LaAgOS (lanthanum silver oxysulfide) [P3m1] by PBEsol -> volume 21.4 Å³/atom [experimental value: LaAgOS (P4/nmm): volume 18.53 Å³/atom (diffraction)]
L12 Pt3Ge [Pm-3m] by PET-OMAD-S (machine-learned potential) -> volume 15.0 Å³/atom
MgMnTe2 [P-4m2], +2.4% strain along [001], no Poisson relaxation by r2SCANh -> magnetic moment 0.00 μB/atom
NiCO3 [R-3c], +2% uniaxial strain along [11-20] by PBEsol (remark: doubtful) -> electron effective mass 7.52 m_e
Sr2HfNbO6 [P4/mmm] by r2SCAN+D3(BJ)-ATM -> volume 13.5 Å³/atom
ordered Sn0.5Ge0.5O2 [I41md] by PBE -> lowest optical phonon at the zone centre (negative if imaginary) 122.7 cm⁻¹
PdSe (palladium monoselenide) [Fm-3m] by MACE-MPA-0 (machine-learned potential) -> volume 18.8 Å³/atom [experimental value: PdSe (P42/mbc): volume 19.50 Å³/atom (153 K, diffraction)]
Na3Hg [Fm-3m] by r²SCAN (remark: without LO-TO splitting) -> highest zone-center phonon 152 cm-1
MnCr2CoB2 [Cm] by PBEsol -> formation energy -0.42 eV/atom
TaW2Mo [P2/m] by PBEsol -> lattice constant a 2.757 Å, lattice constant b 4.487 Å, lattice constant c 5.247 Å, density 16.76 g/cm³, mean distance to the nearest neighbour 2.736 Å, β of the conventional cell 100.3 °
CoAgCu2 [Pmm2], +0.8% uniaxial strain along [001] by AM05 -> volume 12.6 Å³/atom
Se (elemental selenium) [P3121], +2% (0001) biaxial strain, out-of-plane dimension fixed by HSE06 -> computed smallest direct gap 1.327 eV [experimental value: unstrained Se (P3221): smallest direct gap 1.95 eV (at an unstated temperature)]
SiGe2N4 [P21/m], biaxially strained by +1% in the (001) plane by r²SCAN -> longest distance from N to its first shell of neighbours 1.860 Å, strain normal to the (001) plane -0.757 %
CuPt-ordered In2PAs [R3m], +0.5% uniaxial strain along [0001] by PBE+D3(BJ) (remark: without LO-TO splitting) -> highest zone-center phonon 301 cm-1
NbRu [P4/mmm], 3 GPa by PBE (remark: without LO-TO splitting) -> highest zone-center phonon 151 cm-1
TiTaO4 [Cmmm], at the lattice parameters of TiVO4 by r²SCAN -> density of states within about 0.2 eV of the Fermi level 0.494 states/eV per atom